1. perovskite lanthanum scandate: GGA-PBEsol V/N 13.1 Å^3/atom [experiment: volume = 13.31 Å³/atom (diffraction)]
2. Ti3TaNb2Ge4 (Amm2): GGA-PBEsol V/N 15.9 Å^3/atom
3. monoclinic FrRbK2Br4 (P2/m): MS1 V/N 42.5 Å^3/atom
4. tetragonal La4PdNi (P4/mcc): GGA-PBEsol V/N 26.5 Å^3/atom
5. monoclinic Pd8Si2S (C2/m): r2SCAN meta-GGA V/N 14.6 Å^3/atom
6. tetragonal Zr4TiZn (P4/mmm): r2SCAN meta-GGA V/N 20.7 Å^3/atom
7. NdCuSi (P63/mmc): MACE-MPA-0 (machine-learned potential) V/N 20.4 Å^3/atom [experiment: volume = 20.01 Å³/atom (diffraction)]
8. tetragonal Hf4IrAs (P4/mcc): GGA-PBEsol V/N 19.0 Å^3/atom
9. B1 hafnium mononitride: HISS V/N 11.5 Å^3/atom [experiment: volume = 11.53 Å³/atom (diffraction)]
10. tetragonal HfPd6In (P4/mmm): HSE06 hybrid DFT V/N 15.9 Å^3/atom
11. orthorhombic Pb3ZnSTe3 (Amm2): HSE06 hybrid DFT V/N 32.4 Å^3/atom
12. tetragonal Co6LiZnGa4 (I4/mmm): GGA-PBEsol V/N 11.2 Å^3/atom
13. tetragonal OsO2Cl2 (I4/mmm): rVV10 V/N 19.2 Å^3/atom
14. tetragonal CrIr4 (I4/m): r2SCAN meta-GGA V/N 13.7 Å^3/atom
15. rhombohedral InAlO3 (R3c): HSE06 hybrid DFT V/N 10.1 Å^3/atom
16. rhombohedral BiSb3 (R-3m): MACE-MPA-0 (machine-learned potential) V/N 33.7 Å^3/atom
17. monoclinic Mg2CdS2Te (Cm): PET-MAD-S 1.6 (machine-learned potential) V/N 21.1 Å^3/atom
18. PrAlO3 (Pm-3m): SevenNet-l3i5 (machine-learned potential) V/N 10.9 Å^3/atom [experiment: PrAlO3 (R-3c): volume = 10.78 Å³/atom (diffraction)]
19. rhombohedral InSbTe2 (R3m): GGA-PBEsol V/N 31.2 Å^3/atom
20. monoclinic ordered In0.25Al0.75As0.75Sb0.25 (Cm): PET-MAD-S 1.6+D3(BJ) (machine-learned potential) V/N 25.5 Å^3/atom
21. monoclinic La4Bi2AsN2 (C2/m): PET-OMat-S (machine-learned potential) V/N 31.6 Å^3/atom
22. orthorhombic ordered Cd0.6Hg0.4Se0.2Te0.8 (Imm2): HSE06 hybrid DFT V/N 34.1 Å^3/atom
23. monoclinic MgHg2Se3 (Cm): HSE06 hybrid DFT V/N 28.4 Å^3/atom
24. orthorhombic Sc6Ru3Ir2 (Immm): MACE-MPA-0 (machine-learned potential) V/N 17.9 Å^3/atom